DFT results

HSE06+BSE gives calcium hexafluorotitanate (CaTiF₆) [Fm-3m, no. 225] an electron–hole binding energy of the lowest direct excitonic state of 3.777 eV, a lowest dipole-allowed exciton energy of 4.527 eV and a BSE refractive index at 589 nm of 1.563.

PET-OMAD-S (machine-learned potential) gives ScWN₃ [P2₁/m, no. 11] an E_form of -1.05 eV/atom.

rev-vdW-DF2 gives WTiSe₃Te [P3m1, no. 156] a calculated Eg of 0.00 eV.

MACE-MPA-0 (machine-learned potential) predicts that AuCu₂PSe₄ [I-42m, no. 121] has an E_form of -0.10 eV/atom.

WC predicts that MgZr3P [Pm-3m] (remark: without LO-TO splitting) has a highest optical phonon frequency at Γ of 513 cm-1.

PBEsol predicts that L12 ZrRh3 [Pm-3m] (+3.6% biaxial strain in the (111) plane, other dimensions held) has a min. optical phonon freq. at Γ (imag. as negative) of 117.9 cm-1.

PBEsol gives Sc₂InY₂N₅ [C2/m, no. 12] a me* of 0.35 m₀.

WC predicts that BaMgAg [P4/nmm, no. 129] has a D(E) averaged from about 0.2 eV below to about 0.2 eV above EF of 0.782 states/eV per atom.

PBEsol gives Mg₂SiTe₄ [I-42m, no. 121] an average volume per atom of 33.6 Å³/atom.

r2SCAN gives LaIrPoO₆ [P312, no. 149] a calculated lowest direct band-gap energy E_dir of 0.496 eV.

r2SCAN predicts that Sc₃ZnS [Pm-3m, no. 221] has an average volume per atom of 21.7 Å³/atom.

non-SCC DFTB (tight binding) gives silicon dioxide (SiO₂) [R32, no. 155] (at 10 GPa) an average volume per atom of 12.9 Å³/atom. Measurements on SiO2 (P3221) at ambient pressure find a volume of 12.56 Å³/atom (diffraction).

PBEsol predicts that Ca₂Cu₂SiGe [P-6m2, no. 187] (on the lattice of Ca2Zn2SiGe) has a mean distance to the closest neighbouring atom of 2.673 Å and an average distance from the Cu site to its 3 nearest neighbors of 2.435 Å.

optB86b-vdW gives MoNiSi [Imma, no. 74] (on the lattice of MoNiGa) a D(E) averaged from about 0.2 eV below to about 0.2 eV above EF of 0.687 states/eV per atom.

HSE06 gives FeCo₃Pt₂ [P2/m, no. 10] a D(E) averaged from about 0.2 eV below to about 0.2 eV above EF of 0.222 states/eV per atom, an electron spin polarization in an energy window around EF of -26.48 % and a largest atomic spin magnetic moment of 3.392 Bohr magnetons.

PBEsol gives Ni₃SnN [Pm-3m, no. 221] (+3% biaxial strain in the (111) plane) a min. optical phonon freq. at Γ (imag. as negative) of -78.50 cm-1.